Calculated properties

triclinic Zr₆Sc₃C₈ (space group P1); LDA; bulk modulus B: 182 GPa
scheelite ZrGeO₄; GGA-PBEsol; bulk modulus B: 223 GPa; vs experimental value: bulk modulus 238 GPa
L12 LaSn3 (space group Pm-3m); r²SCAN; bulk modulus B: 59 GPa; vs experimental value: bulk modulus 51.5 GPa (295 K, from elastic constants of the neutron phonon dispersion)
monoclinic Cr₈Y₇O₂₄ (space group Pm); r²SCAN; bulk modulus B: 202 GPa